When cubic MnFePtAl (F$\bar{4}$3m, no. 216) is calculated with RPBE, the magnetization M is 1.02 μ_B/atom.

We ran DFT-PBE on rhombohedral CrRuCN (R3m, no. 160) and found that its magnetization M is 0.35 μ_B/atom.

We ran DFT-PBEsol on Cr4AlN3 (P63/mmc) and found that its magnetization M is 0.75 μ_B/atom.

We ran DFT-PBEsol on a two-dimensional structure of CrPSe$_4$ (-1.2% biaxial strain in its plane) and found that its magnetization M is 0.50 μ_B/atom.

We ran DFT-r2SCAN on tetragonal HgMnTe$_2$ (P$\bar{4}$m2, no. 115) (remark: not the ground state) and found that its magnetization M is 1.25 μ_B/atom.

When cubic AlV$_2$O$_4$ is calculated with DFT-PBEsol, the magnetization M is 0.15 μ_B/atom.

When trigonal TiCl$_2$ (P$\bar{3}$m1, no. 164) is calculated with DFT (LDA) (remark: doubtful), the magnetization M is 0.00 μ_B/atom.

In experiments on CoPt (tetragonal, P4/mmm), the saturation moment per atom is 1.18 μB (low temperature). When CoPt (Pm-3m) is calculated with AM05, the magnetization M is 1.15 μ_B/atom.

When tetragonal Ce$_2$RuAlO$_6$ (P4/mmm, no. 123) is calculated with DFT-PBEsol, the magnetization M is 0.12 μ_B/atom.

We ran PBE+U on orthorhombic Ca$_2$Ni$_2$Ta$_3$O$_{10}$ (Fmm2, no. 42) and found that its magnetization M is 0.12 μ_B/atom.

We ran SCAN on cubic FeCo$_3$ (Pm$\bar{3}$m, no. 221) and found that its magnetization M is 2.03 μ_B/atom.

In experiments on Fe0.75Pt0.25 (alloy, Fm-3m), the saturation moment per atom is 2.27 μB (experiment). When L12 Fe$_3$Pt (Pm$\bar{3}$m, no. 221) is calculated with TPSS, the magnetization M is 2.08 μ_B/atom.